First-principles data

Ga₃Pd₂Ca (P6/mmm, hexagonal) by PET-OMAD-S (machine-learned potential) -> average volume per atom 17 A^3/atom
Mg₄KAs₃ (P4/mmm, tetragonal) by DFT (LDA) -> average volume per atom 24 A^3/atom
SnCdCuAgSe₂S₂ (P1, triclinic) by DFT-PBEsol -> average volume per atom 24 A^3/atom
α-dilithium oxide, (110) biaxial strain, ε = -4.5% by rigid-ion Morse (force field) -> average volume per atom 8 A^3/atom; vs experiment: unstrained Li2O (Fm-3m): volume = 8.26 Å³/atom (diffraction)
NaAgCd4Ga2Se8 (Pm) by DFT-PBEsol -> average volume per atom 27 A^3/atom
HfSiO₄ (hafnium(IV) silicate) (P4/nbm, tetragonal) by rMS-RPBEl -> average volume per atom 10 A^3/atom; vs experiment: HfSiO4 (I41/amd): volume = 10.73 Å³/atom (diffraction)
BiKF₄ (P4/mmm, tetragonal) by DFT-r2SCAN -> average volume per atom 16 A^3/atom
YNbO₄ (yttrium orthoniobate) (P2/c, monoclinic) by DFT-PBEsol -> average volume per atom 12 A^3/atom; vs experiment: YNbO4 (C2/c): volume = 12.36 Å³/atom (diffraction)
NiCo2Pt (P4/mmm) by EAM (force field) -> average volume per atom 12 A^3/atom
CsKCd2As2 (C2/m) by DFT-r2SCAN -> average volume per atom 32 A^3/atom
WVNbTi (F4̄3m, cubic) by DFT-r2SCAN -> average volume per atom 16 A^3/atom
MgK₂H₃F (Immm, orthorhombic), P = 1.5 GPa by DFT-PBEsol -> average volume per atom 15 A^3/atom
Zn2Hg4Se5Te (P3m1), +3% biaxial strain in the (10-10) plane by DFT-PBEsol -> average volume per atom 28 A^3/atom
BaGa₂O₄ (barium gallate) (C2, monoclinic) by DFT (LDA) -> average volume per atom 15 A^3/atom
Ca₂SSe (P4/mmm, tetragonal), (001) biaxial strain, ε = -0.75% by DFT-PBEsol -> average volume per atom 24 A^3/atom
SnHf₂S₆ (P3̄m1, trigonal) by SCAN+rVV10 -> average volume per atom 22 A^3/atom